When B2 PdCu (Pm-3m) is calculated with PBEsol, the mean atomic volume is 13.0 Å³/atom. Measurements on it find a volume of 13.34 Å³/atom (diffraction).

We ran r2SCAN+rVV10 on CoPd2Al3 (P4/mmm) and found that its mean atomic volume is 13.2 Å³/atom.

When Ca3SSe2 (P-3m1) (under an applied pressure of 0.5 GPa) is calculated with PET-OMat-S+D3(BJ) (machine-learned potential), the mean atomic volume is 24.1 Å³/atom.

We ran HSE06+D3(BJ) on WRe2S5Te (P3m1) and found that its mean atomic volume is 17.4 Å³/atom.

We ran HSE06 on TiVAl2 (I4/mmm) and found that its mean atomic volume is 14.9 Å³/atom.

We ran PBEsol on SrFeCoSi2 (I-4m2) ((001)-plane biaxial strain: +0.75%) and found that its mean atomic volume is 16.2 Å³/atom.

We ran PBEsol on TlYS2 (R3m) and found that its mean atomic volume is 25.2 Å³/atom.

We ran HSE06 on potassium sulfide (P42/mnm) and found that its mean atomic volume is 41.0 Å³/atom. Measurements on K2S (Fm-3m) find a volume of 33.65 Å³/atom (diffraction).

We ran HSE06 on YPt3P (P4mm) ((001)-plane biaxial strain: -2%) and found that its mean atomic volume is 16.8 Å³/atom.

We ran TM on Si3CO8 (C2) and found that its mean atomic volume is 11.1 Å³/atom.

We ran PBEsol+D3(BJ) on Mg2Zn2S3Se (Pm) (uniaxial strain ∥ [010]: +1.6%) and found that its mean atomic volume is 21.2 Å³/atom.

When GaAlP2 (I-42d) is calculated with B1WC, the mean atomic volume is 20.1 Å³/atom.

We ran optB86b-vdW on IrPtGe (F-43m) and found that its mean atomic volume is 16.2 Å³/atom.

When BaBeSnO4 (Cm) is calculated with r2SCAN, the mean atomic volume is 15.9 Å³/atom.

When Y4ZrCu (P4/mmm) is calculated with vdW-DF2, the mean atomic volume is 28.3 Å³/atom.

When Ba2HfO4 (I4/mmm) is calculated with r2SCAN (remark: doubtful: two programs disagree under PBEsol), the mean atomic volume is 16.6 Å³/atom.

When AlBiO3 (C2/m) is calculated with LDA, the mean atomic volume is 11.8 Å³/atom.

When Cd2Pb2AsP2Sb (C2) is calculated with PET-OMat-S (machine-learned potential), the mean atomic volume is 31.0 Å³/atom.

When TiMo3 (Cmcm) is calculated with PBEsol, the mean atomic volume is 15.2 Å³/atom.

When Ti3WAl4 (C2/m) is calculated with HSE06, the mean atomic volume is 15.6 Å³/atom.

We ran r2SCAN on IrAlO4 (I41md) and found that its mean atomic volume is 9.7 Å³/atom.

When BaAuO2 (C2/m) is calculated with LDA, the mean atomic volume is 17.1 Å³/atom.

When CaAg5In (I-4m2) is calculated with LAK, the mean atomic volume is 22.2 Å³/atom.

We ran PBEsol+D3(BJ) on AlAsSiS (P3m1) and found that its mean atomic volume is 21.1 Å³/atom.

We ran PBEsol+D3(BJ) on CdSnZn2Te4 (I-4) (uniaxial strain ∥ [001]: +1.5%) and found that its mean atomic volume is 33.2 Å³/atom.

When MgPb2SnSe4 (P2/m) is calculated with SCAN, the mean atomic volume is 26.4 Å³/atom.

When W3VSi2C6 (P3m1) is calculated with mBEEF, the mean atomic volume is 11.6 Å³/atom.

When CdSc3Ag2 (P4/mmm) is calculated with OFR2, the mean atomic volume is 20.1 Å³/atom.

When HfNb3AuIn (P1) is calculated with HSE06, the mean atomic volume is 18.8 Å³/atom.

When Ta2VCo3 (R-3m) is calculated with r2SCAN, the mean atomic volume is 12.9 Å³/atom.

When zincblende beryllium telluride (uniaxial strain ∥ [001]: -0.5%) is calculated with vdW-DF3-opt2, the mean atomic volume is 22.1 Å³/atom.

We ran r2SCAN on Pb2SnSe2Te (P-3m1) ((10-10)-plane biaxial strain: +3%) and found that its mean atomic volume is 31.4 Å³/atom.